- LiGa4GeSb3 (space group P-43m): r2SCAN+D4 B_0 56 GPa
- Sc2TaOs5B2 (space group P4/mbm): DFT (r2SCAN) B_0 272 GPa
- FeCo3 (space group Immm): DFT (r2SCAN) B_0 202 GPa
- Ga2V2S5 (space group R3m): DFT (r2SCAN) B_0 32 GPa
- CrF3 (chromic fluoride) (space group R-3c): r2SCAN+U B_0 45 GPa [observed: bulk modulus = 29.2 GPa (high-pressure neutron powder diffraction)]
- LaMgInTe4 (space group I-4): r2SCAN+rVV10 B_0 36 GPa
- Ba2LaTi3H3O6 (space group P-3m1): DFT (r2SCAN) B_0 121 GPa
- SbBr (space group P2_1/m): r2SCAN+rVV10 B_0 17 GPa
- CoAlB3O7(OH) (space group Cmce): DFT (r2SCAN) B_0 257 GPa
- VPd6Sb (space group Fm-3m): DFT (r2SCAN) B_0 172 GPa
- Pd7Te (space group Fm-3m): DFT (r2SCAN) B_0 168 GPa
- CuBe4O5 (space group P-4m2): r2SCAN+U B_0 212 GPa
- CrOsO4 (space group P2/c): r2SCAN+U B_0 225 GPa
- MnP-type palladium monosilicide (space group Pnma): DFT (r2SCAN) B_0 163 GPa
- KP3I4 (space group P-1): DFT (r2SCAN) B_0 9 GPa
- TaRe2C (space group I4/mmm): DFT (r2SCAN) B_0 350 GPa
- LuCr2Ga4 (space group I4/mmm): DFT (r2SCAN) B_0 86 GPa
- Cu3Au-type Pd3Sn: DFT (r2SCAN) B_0 167 GPa
- Bi4As2Se3 (space group P-3m1): r2SCAN+D4 B_0 39 GPa
- PbCdO2(OH)2 (space group P2_1/c): r2SCAN+rVV10 B_0 123 GPa
- Cu4BeO5 (space group I-4m2): r2SCAN+U B_0 176 GPa
- Ag4Cu5O10 (space group P-1): DFT (r2SCAN) B_0 72 GPa
- Cr2Pd2Pt (space group I4/mmm): DFT (r2SCAN) B_0 172 GPa
- elpasolite Rb2NaCrF6: r2SCAN+U B_0 49 GPa